[SCAN+rVV10] Hf-Ta-Ir compound Hf2TaIr (P4/mmm, no. 123), (1 1 0) facet, 6.9 Å film: work function = 4.40 eV
[HISS] Li-Al-Pt-Pd compound Li2AlPt3Pd6 (C2/m, no. 12): near-Fermi-level density of states (DOS, window half-width ≈ 0.4 eV) = 0.508 states/eV per atom, LiPtPd2–AlPtPd2 mixing energy (P4/mmm endmembers as reference) = 3.784 meV/atom
[r²SCAN] Au-Ga-Al compound Au3GaAl2 (P2_1/m, no. 11), neutral Ga-on-Al antisite defect (8-fold site), 24-atom cell: near-Fermi-level density of states (DOS, window half-width ≈ 0.4 eV) = 0.255 states/eV per atom
[r²SCAN] La-Pd-Zn compound La2Pd3Zn6 (P31m, no. 157), neutral missing La atom, 33-atom cell: near-Fermi-level density of states (DOS, window half-width ≈ 0.4 eV) = 0.460 states/eV per atom
[r2SCAN+rVV10] MnVSe3 (Pm), neutral Se vacancy (next to 3 V), 30-atom cell: near-Fermi-level density of states (DOS, window half-width ≈ 0.4 eV) = 0.494 states/eV per atom, spin polarization near E_F = 1.04 %, total spin magnetic moment of the cell = 0.382 Bohr magnetons, largest atomic spin magnetic moment = 4.022 Bohr magnetons
[HSE] BeGeN2 (Pna21), (010) surface, 11.8 Å film: calculated band gap = 4.00 eV; vs experiment: bulk BeGeN2 (Pmc21): band gap = 4.9 eV (powder, diffuse reflectance)
[DD-r2SCANH] tetragonal SrTiO3 (I4/mcm): calculated band gap = 3.60 eV; vs experiment: band gap = 3.25 eV (perovskite, single crystal, 8 K, time-gated photoluminescence)
[PET-MAD-S 1.6 (machine-learned potential)] Sr-Ca-Ag compound SrCa5Ag6 (P2/m, no. 10), neutral missing Ag atom (next to 6 Ag, 6 Ca and 2 Sr), 24-atom cell, from the pure elements: formation enthalpy = 0.68 eV
[HSE] D022 Al3V (I4/mmm, no. 139), Sr atom occupying a vanadium lattice site, 1 in 9: near-Fermi-level density of states (DOS, window half-width ≈ 0.4 eV) = 0.185 states/eV per atom
[HSE] Ba2Au6Ge3 (barium gold germanide) (P-62m, no. 189), (10-10) facet, 20.5 Å film: calculated band gap = 0.00 eV
[MVS] Ba2S5Si (Cm, no. 8) (remark: doubtful): CBM effective mass = 1.01 mₑ
[GGA-PBEsol] AlGa2N3 (Cmc21), (100) surface, 9.5 Å film: specific surface energy = 1.90 J/m2